Simulation summary

Ca2Ni4AgP3 (P-4m2) by HSE06 => mean atomic volume 15.1 Å^3/atom
Pd₅AuIn₃ (P6₃/mcm), at 2.5 gigapascals by vdW-DF2 => mean atomic volume 19.0 Å^3/atom
AgInSn (C2/m), +1% uniaxial strain parallel to [001] by PBEsol => mean atomic volume 24.1 Å^3/atom
SiP₂O₆F₂ (P3̄), -1.5% isotropic strain within the (0001) plane by HSE06+D3 => mean atomic volume 11.5 Å^3/atom
Pu₄As₃P (Pm3̄m), +1.5% isotropic strain within the (001) plane by r2SCAN => mean atomic volume 26.0 Å^3/atom
GeBiSbTe4 (Cm), -3.6% biaxial strain in the (100) plane by rev-vdW-DF2 => mean atomic volume 31.0 Å^3/atom
Nb₈Mn (I4/mmm) by MACE-MPA-0 (machine-learned potential) => mean atomic volume 17.4 Å^3/atom
B2 PtTi (Pm-3m), at 16 GPa by BEEF-vdW => mean atomic volume 15.0 Å^3/atom; vs measured: PtTi (Pm-3m) at ambient pressure: volume = 16.26 Å³/atom (diffraction)
Zn₄SeSTe₂ (Aem2) by PET-OMat-S (machine-learned potential) => mean atomic volume 25.5 Å^3/atom
Cd2HgZnS4 (Pm) by LDA => mean atomic volume 22.9 Å^3/atom
Hf₄Co₂NiPt (Pmm2) by PET-OMat-S (machine-learned potential) => mean atomic volume 16.8 Å^3/atom
Sn₅CdTe₆ (C2/m), +1% uniaxial strain parallel to [010] by PBEsol => mean atomic volume 30.3 Å^3/atom
In3AlP4 (Cmmm) by PBEsol => mean atomic volume 19.3 Å^3/atom
C4H20B4Cl2N2O6 (P-1), +1.6% uniaxial strain along [010] by HSE06+D3 => mean atomic volume 9.5 Å^3/atom
mitrofanovite Pt3Te4 (R-3m), at 2 GPa by r2SCAN => mean atomic volume 23.5 Å^3/atom; vs measured: Pt3Te4 (R-3m) at ambient pressure: volume = 23.21 Å³/atom (diffraction)
Co₂PdPtMn₈ (C2/m) by MACE-MPA-0 (machine-learned potential) => mean atomic volume 12.6 Å^3/atom
HfCuIn (P-62m), +0.5% biaxial strain in the (0001) plane by BLYP => mean atomic volume 19.4 Å^3/atom
SrCd₃Al₂ (P6/mmm) by SevenNet-0 (machine-learned potential) => mean atomic volume 24.2 Å^3/atom
Ga₃AlN₂As₂ (P3m1) by MACE-MPA-0 (machine-learned potential) => mean atomic volume 16.7 Å^3/atom
D1a MoNi₄ by optB86b-vdW => mean atomic volume 11.4 Å^3/atom; vs measured: volume = 11.66 Å³/atom (diffraction)
RuCuAl₄ (C2/m), -1.5% uniaxial strain parallel to [100] by r2SCAN => mean atomic volume 13.7 Å^3/atom
GaAl₂As₃ (P3m1) by PET-OMat-S (machine-learned potential) => mean atomic volume 23.6 Å^3/atom
Cu2HfTe3 (C2/m) by SevenNet-0 (machine-learned potential) => mean atomic volume 25.5 Å^3/atom; vs measured: volume = 24.42 Å³/atom (diffraction)
Rh₅Pt (Cmmm) by r2SCAN+rVV10 => mean atomic volume 13.8 Å^3/atom
Li (I4/mmm) by PBEsol => mean atomic volume 20.2 Å^3/atom; vs measured: Li (Im-3m): volume = 21.63 Å³/atom (293 K, diffraction)
C₅H₁₀N₂O₆ (P2₁), at 2 gigapascals by CHGNet 0.3.0+D3(BJ) (machine-learned potential) (remark: doubtful: it relaxed to a cell whose proportions differ from the given one's by over 8%) => mean atomic volume 7.8 Å^3/atom; vs measured: C5H10N2O6 (P21) at ambient pressure: volume = 9.01 Å³/atom (80 K, diffraction)
RuIr₂Ge (Fm3̄m) by r2SCAN (remark: doubtful) => mean atomic volume 14.6 Å^3/atom
HfTaNbWC4 (Cm), -0.5% uniaxial strain along [001] by r2SCAN => mean atomic volume 11.2 Å^3/atom
Nb₃B₄ (Immm), -1% isotropic strain within the (100) plane by HSE12s => mean atomic volume 10.1 Å^3/atom; vs measured: unstrained Nb3B4 (Immm): volume = 10.97 Å³/atom (diffraction)
FeBr₃ (R3̄), at 2 gigapascals by rVV10 => mean atomic volume 25.0 Å^3/atom
Sc₂Se₂Te (Immm), +1% isotropic strain within the (001) plane by PET-OMat-S (machine-learned potential) => mean atomic volume 27.6 Å^3/atom
Mg₄Zn₃O₇ (R3̄m), R3̄m-type order, 29% pairs of dissimilar atoms by BLYP => mean atomic volume 10.2 Å^3/atom